DFT results

Calculations on an Au atom occupying a Si lattice site in Co2Si (dicobalt silicide) in Pnma (site fraction 1/8) with DFT (LDA) yield a density of states within about 0.4 eV of the Fermi level of 1.190 states/eV per atom, a spin polarisation near the Fermi level of -19.83 %, a net spin moment of the cell of 7.336 μB and a largest spin moment on one atom of 0.882 μB. Calculations on Ni8SnAs2 in P-1 with DFT-HSE06 yield a density of states within about 0.4 eV of the Fermi level of 0.381 states/eV per atom. With DFT-PBEsol, we obtain for a neutral Ti antisite on the Hf site in HfTiN in C2/m (periodic cell with 36 atoms) a density of states within about 0.4 eV of the Fermi level of 0.655 states/eV per atom. With DFT-HSE06, we obtain for a Ge atom occupying a C lattice site (site 2 of 3) in NbSi4C5 in I-4m2 (site fraction 1/25) a density of states within about 0.4 eV of the Fermi level of 0.227 states/eV per atom. With r2SCAN+D3(BJ)-ATM, we obtain for a Pt atom occupying a Pd lattice site in SrPdAg4 in P-6m2 (site fraction 1/6) a density of states within about 0.4 eV of the Fermi level of 0.284 states/eV per atom. Calculations on a Mo atom occupying a Ta lattice site in cubic Laves phase TaCr2 (25% Mo doping) with optB86b-vdW yield a density of states within about 0.4 eV of the Fermi level of 1.195 states/eV per atom. With OFR2, we obtain for a neutral Mo vacancy (site 3 of 3) in Nb6Mo5Al in C2/m (24-atom cell) a density of states within about 0.4 eV of the Fermi level of 0.738 states/eV per atom. With DFT-r2SCAN, we obtain for SnPt7Al4 in Cm (close pair) a density of states within about 0.4 eV of the Fermi level of 0.298 states/eV per atom and an interaction energy of the pair (negative for attraction) of 1.000 eV. With HSE12s, we obtain for a Zr atom occupying a Hf lattice site in HfTiP in P31m (site fraction 1/9) a density of states within about 0.4 eV of the Fermi level of 0.673 states/eV per atom. Calculations on Y5Ag2In in I4/mcm with DFT-r2SCAN yield a density of states within about 0.4 eV of the Fermi level of 1.108 states/eV per atom. Calculations on Sc4Sn2N in I4/mmm with DFT-PBEsol yield a density of states within about 0.4 eV of the Fermi level of 0.638 states/eV per atom. Calculations on PdNiSb in F-43m with TPSS yield a density of states within about 0.4 eV of the Fermi level of 0.657 states/eV per atom. With mTASK, we obtain for a neutral Y antisite on the Pd site in YPdGa2 in Cmcm (periodic cell with 32 atoms) a density of states within about 0.4 eV of the Fermi level of 0.340 states/eV per atom. Calculations on a Fe atom occupying a Pt lattice site (next to 2 Ga, 8 Pt and 2 Ti) in TiPt6Ga in P4/mmm (site fraction 1/24) with DFT-PBEsol yield a density of states within about 0.4 eV of the Fermi level of 0.506 states/eV per atom, a spin polarisation near the Fermi level of -16.58 %, a net spin moment of the cell of 3.551 μB and a largest spin moment on one atom of 2.746 μB. Calculations on a neutral vacancy on the Fe sublattice in YFeSi in P4/nmm (periodic cell with 24 atoms) with DFT-PBEsol yield a density of states within about 0.4 eV of the Fermi level of 0.942 states/eV per atom. Calculations on cubic SrRuO3 in Pm-3m with r2SCAN-L yield a density of states within about 0.4 eV of the Fermi level of 0.359 states/eV per atom, a spin polarisation near the Fermi level of -32.79 % and a largest spin moment on one atom of 1.394 μB. In experiments on SrRuO3 (Pnma), the ordered moment is 1.4 μB (for Ru, neutron powder diffraction).